Within evGW0@r2SCAN, orthorhombic BAl2N3 in Cmc21, no. 36 is found to have a calculated minimum direct band gap of 6.564 eV.
Within N12, RuMnTe4 in P2/m (remark: doubtful: it includes the strain energy of another functional's geometry) is found to have a formation energy of -0.13 eV atom⁻¹.
Within DFT (r2SCAN), La4AgAl in P4/mmm is found to have a volume of 30.2 Å3/atom.
InGa3NAs3 in Cm was studied in PET-OMAD-S (machine-learned potential), where its compression modulus equals 72 GPa.
Within hybrid DFT (HSE06), alpha-Ti in P63/mmc (+1% uniaxial strain along [0001]) is found to have a volume of 17.3 Å3/atom. In the lab, unstrained Ti (P63/mmc) shows a volume of 17.66 Å³/atom (diffraction).
orthorhombic CaLaAuCu in Amm2, no. 38 was studied in SevenNet-0 (machine-learned potential), where its volume equals 25.8 Å3/atom.
Tl2PdHgBr6 in C2/m was studied in DFT-PBEsol, where its lowest optical-branch frequency at the BZ center (negative for an imaginary mode) equals 20.21 cm^-1, its one-third of the trace of the high-frequency dielectric tensor equals 5.908 and its orientationally averaged refractive index in the long-wavelength limit equals 2.431.
Zr3VN4 in Pmm2 was studied in PBEsol+DMFT, where its largest screened d-shell local moment in the paramagnetic phase equals 0.490 μ_B, its largest instantaneous d-shell moment m_inst equals 1.786 μ_B and its quasiparticle mass renormalization equals 1.317.
Within hybrid DFT (HSE06), hexagonal RbScO2 in P63/mmc, no. 194 (pressurized to 6 GPa) is found to have a calculated VBM–CBM gap of 5.10 eV.
Within hybrid DFT (HSE06), cubic WPtAgAl in F-43m, no. 216 is found to have a calculated VBM–CBM gap of 0.00 eV.
Within LDA (VWN), rhombohedral LiICl2 in R-3m, no. 166 is found to have an electron effective mass of 1.83 mₑ.
tetragonal PtPdSn4 in P4/mmm, no. 123 was studied in DFT-PBEsol, where its compression modulus equals 98 GPa.
Within PET-OMat-S (machine-learned potential), rhombohedral Pt3Al in R-3m, no. 166 is found to have a volume of 15.0 Å3/atom.
Within optB86b-vdW, orthorhombic LaPdIn2Si in Imm2, no. 44 is found to have a mean density of states in a window of roughly ±0.2 eV centred on EF of 0.267 states/eV per atom.
trigonal CsNaMoCl6 in P312, no. 149 (-2.4% (0001) biaxial strain) was studied in MACE-MPA-0 (machine-learned potential), where its volume equals 35.1 Å3/atom.
Within PBEsol+SOC, rhombohedral CuCrSe2 (copper chromium diselenide) in R3m, no. 160 is found to have a mean density of states in a window of roughly ±0.2 eV centred on EF of 0.179 states/eV per atom, a maximum spin magnetic moment on a single atom of 2.983 μ_B and a magnitude of the largest atomic orbital magnetic moment of 0.004 μ_B.
Within MS2, Nb4VCrMn6 in I4/mmm (remark: doubtful: it includes the strain energy of another functional's geometry) is found to have a formation energy of -0.11 eV atom⁻¹.
tetragonal Li3AsO4 (lithium arsenate) in I-42m, no. 121 was studied in GAM, where its shear modulus (VRH average) equals 37.62 GPa, its polycrystalline Young's modulus (Hill) equals 94.02 GPa, its elastic stiffness coefficient c11 equals 94.97 GPa, its elastic stiffness coefficient c12 equals 41.83 GPa and its elastic stiffness coefficient c13 equals 50.22 GPa.
tetragonal ZrIrNiSi2 in I-4m2, no. 119 was studied in RPA@PBEsol (remark: doubtful: it includes the strain energy of another functional's geometry), where its formation energy equals -0.82 eV atom⁻¹.
tetragonal La2CdCu in P4/mmm, no. 123 was studied in DFT (r2SCAN) (remark: without LO-TO splitting), where its top zone-centre optical mode equals 109 cm^-1.
orthorhombic IrNi in Pmmn, no. 59 was studied in hybrid DFT (HSE06), where its transverse acoustic velocity vT in polycrystalline form equals 2.848 km s⁻¹ and its Debye temperature from elastic constants equals 409.3 K.
orthorhombic RbPSe3 in Immm, no. 71 was studied in PBEsol+D3(BJ) (remark: doubtful: it relaxed to a cell whose proportions differ from the given one's by over 8%), where its volume equals 26.4 Å3/atom. As measured, RbPSe3 (P3121) has a volume of 29.22 Å³/atom (100 K, diffraction).
tetragonal Sr2AlO4 in I4/mmm, no. 139 was studied in DFT-PBEsol, where its volume equals 12.6 Å3/atom.
Within DFT (r2SCAN), V6Zn2C in I4/mmm is found to have a Debye temperature from elastic constants of 512.8 K.
cubic Ti3Sn in Pm-3m, no. 221 (+0.8% (001) biaxial strain) was studied in BEEF-vdW (remark: without LO-TO splitting), where its top zone-centre optical mode equals 248 cm^-1.
Within HSE06+D3(BJ), trigonal Sn3S2Se4 in P3m1, no. 156 (under uniaxial strain of +1% in the [0001] direction) (remark: without LO-TO splitting) is found to have a top zone-centre optical mode of 339 cm^-1.
tetragonal LaCaSi4 in I-4m2, no. 119 was studied in r2SCAN+SOC, where its formation energy equals -0.57 eV atom⁻¹.
MoPt2-type VPt2 (-2.25% biaxial strain parallel to (010), zero out-of-plane strain) was studied in rev-vdW-DF2, where its mean density of states in a window of roughly ±0.2 eV centred on EF equals 0.640 states/eV per atom, its mean Fermi speed equals 5.012 10⁵ m/s, its strain energy per atom equals 28.38 meV atom⁻¹ and its avg. in-plane stress (+ = tension) equals -14.89 GPa.
CdHg2Zn2O5 in R3m was studied in r2SCAN+D3(BJ), where its formation energy equals -0.93 eV atom⁻¹.
Within MACE-MPA-0+D3(BJ) (machine-learned potential), monoclinic ordered AgIn0.5Al0.5SSe in C2, no. 5 is found to have a formation energy of -0.57 eV atom⁻¹.
Within r2SCAN+rVV10, AlSiTe3 in C2/m is found to have a lowest optical-branch frequency at the BZ center (negative for an imaginary mode) of 67.71 cm^-1.
Within DFT (r2SCAN), orthorhombic TiNbMo3Al in Amm2, no. 38 is found to have a volume of 15.9 Å3/atom.